Simulation summary

crystal, symmetry, case, method, remark, result, measured
GaSc7La8O24, #2, -, HSE06, -, computed bandgap 5.97 eV, -
Ga2GeS, #122, -, r²SCAN, -, net magnetic moment μ 0.00 μ_B/atom, -
HgCu2SiSeS3, #8, -, r²SCAN, -, ρ_calc 5.51 g/cm3; energy above the convex hull of competing phases 30 meV atom⁻¹; atomization energy per atom 3.49 eV atom⁻¹, -
Mn2VGe, Fm-3m, (110) surface, RPBE, relaxed again to a volume 12% smaller than its try's, hydrogen adsorption energy calculated with the RPBE functional -0.78 eV, -
AgSbSe2, #62, -, r2SCAN+rVV10, -, formation energy per atom -0.20 eV atom⁻¹, "AgSbSe2 (Fm-3m): formation enthalpy -0.236 eV/atom (298 K, EMF)"
ThRb2Si3O9, #176, -, r²SCAN, -, net magnetic moment μ 0.00 μ_B/atom, -
SrY2O, R-3m, -, r²SCAN, -, formation energy per atom -1.34 eV atom⁻¹, -
Ba3Ca2Si2N6, C2/c, -, r²SCAN, -, ρ_calc 4.69 g/cm3; energy above the convex hull of competing phases -35 meV atom⁻¹; atomization energy per atom 4.95 eV atom⁻¹, -
Pb4SeCl6, #8, -, r2SCAN+rVV10, -, computed bandgap 2.45 eV, -
Ti4Zn3Ga, Pmmm, (112) surface, r²SCAN, -, surface energy σ 1.90 J m-2, -
Nb4Ni4Si7, I4/mmm, "(101) surface, no spin", r²SCAN, -, surface energy σ 2.09 J m-2, -
TiBiO3Br, #12, -, r2SCAN+rVV10, -, cell volume per atom 16.9 Å³/atom, -
Sr3Bi2Te2S4, R-3m, -, vdW-DF-cx, -, E_exf 21.0 meV/Å^2, -
Nb8In7KF48, #148, -, r²SCAN, -, net magnetic moment μ 0.00 μ_B/atom, -
(100) GaCu3 surface, #59, -, r²SCAN, -, surface energy σ 1.31 J m-2, -
Al3Mn4, #12, -, "r2SCAN, from the Fermi surface", -, average Drude plasma frequency 3.05 eV, -
TiLu2O5, #62, elements: metals, r²SCAN, -, minimum swap energy ΔE_swap over pairs of unlike atoms 2.57 eV, -
Si2BSb, I-42d, (103) surface, r²SCAN, -, surface energy σ 1.19 J m-2, -
MoZnSr2O6, #14, -, HSE06, -, computed lowest direct bandgap 3.84 eV; computed electronic band gap E_g with SOC included 3.61 eV, "MoZnSr2O6 (I4/m): band gap 2.7 eV (powder, diffuse reflectance)"
VSn11Pb4Te16, #8, -, r2SCAN+rVV10, -, formation energy per atom -0.33 eV atom⁻¹, -
Be8CuGe4Si3P16, #82, -, r²SCAN, -, ρ_calc 3.07 g/cm3; energy above the convex hull of competing phases 62 meV atom⁻¹; atomization energy per atom 4.00 eV atom⁻¹; electronic density of states at the Fermi level N(E_F) 0.22 per eV per atom, -
LiCd24Be7Se32, P-43m, -, r2SCAN+rVV10, -, formation energy per atom -0.74 eV atom⁻¹, -
Ni12Pt3Al, P4/mmm, (001) surface, r²SCAN, -, surface energy σ 2.35 J m-2, -
Sn8MnMg7Cu16Te32, #121, -, r2SCAN+rVV10, -, modulus of elasticity in shear 19 GPa; elastic modulus 52 GPa, -